First-principles data

Within r²SCAN, BeNi2Si (P4/mmm) is found to have a bulk modulus of 207 GPa. rhombohedral HfNb₃O₈ (R3̄m, #166) was studied in MACE-MPA-0 (machine-learned potential), where its shear modulus (Hill average) equals 75.12 GPa, its Young's modulus (Hill average) equals 206.9 GPa, its elastic constant C11 equals 383.8 GPa, its elastic constant C12 equals 207.6 GPa, its elastic constant C13 equals 252.8 GPa and its elastic constant C33 equals 326.7 GPa. In3Ga2P2As3 (R3m) was studied in PET-OMat-S (machine-learned potential), where its shear modulus (Hill average) equals 29.87 GPa, its Young's modulus (Hill average) equals 75.91 GPa, its elastic constant C11 equals 97.99 GPa, its elastic constant C12 equals 34.95 GPa, its elastic constant C13 equals 29.52 GPa and its elastic constant C33 equals 112.6 GPa. Ti4MnMoNi2 (P4/mmm) was studied in HSE06 (remark: without LO-TO splitting), where its highest zone-center phonon equals 355 cm-1. Within HSE06, Ti3MoCo2Si3 (Amm2) (+2% biaxial strain in the (001) plane, other dimensions held) is found to have a density of states within about 0.2 eV of the Fermi level of 0.380 states/eV per atom, an energy relative to the unstrained cell of 14.70 meV/atom and a mean in-plane stress, positive in tension of 8.416 GPa. Within LMBJ, orthorhombic TlSr₂BiO₅ (Immm, #71) is found to have an electron effective mass of 1.54 m_e. Within LDA, tetragonal MnNi₂Al₅ (I4/mmm, #139) is found to have a magnetic moment of 0.3 μB/atom. Mg2Cu3Si (R-3m) was studied in PBEsol, where its formation energy equals -0.2 eV/atom. LiCuGa2Te4 (I-42m) was studied in PBEsol, where its formation energy equals -0.4 eV/atom. Within r2SCAN+rVV10, AlB3N3P (P-6m2) is found to have an onset of strong absorption (10 per μm) of 2.594 eV, a reflectance at 589 nm of 22.77 %, a refractive index at 589 nm of 2.823, an extinction coefficient at 589 nm of 0.078, a refractive index at 193 nm of 2.250 and an extinction coefficient at 193 nm of 1.412. Experiment gives TiN (Fm-3m) a volume of 9.51 Å³/atom (diffraction). TiN (P63/mmc) was studied in MACE-MPA-0 (machine-learned potential), where its volume equals 10 Å³/atom. MoW5Ir4Ni2 (Cm) (+2.4% biaxial strain in the (001) plane) was studied in SOGGA, where its density of states within about 0.4 eV of the Fermi level equals 0.782 states/eV per atom.